{"compound": "rammelsbergite (nickel diarsenide)", "space_group": "Pnnm", "method": "WC", "atomic volume [Å3/atom]": 16.4, "lab value": "volume = 16.29 Å³/atom (diffraction)"}